DFT results

DFT (PBEsol) predicts that Pt2CoCu9 in P4/mmm has a net magnetic moment μ of 0.13 Bohr magnetons per atom.
LDA (VWN) gives CoCu2Al3 in Fmm2 a N(E) within ~0.2 eV of E_F of 0.503 states/eV per atom.
As measured, TaS2 (Fmm2) has a volume of 35.06 Å³/atom (diffraction). PBE+D3(BJ) gives TaS2 in R-3m a mean atomic volume of 18.8 Å3/atom.
In the lab, NiTi (P21/m) shows a volume of 13.64 Å³/atom (diffraction). DFT (PBE) gives NiTi in R-3m a mean atomic volume of 13.9 Å3/atom.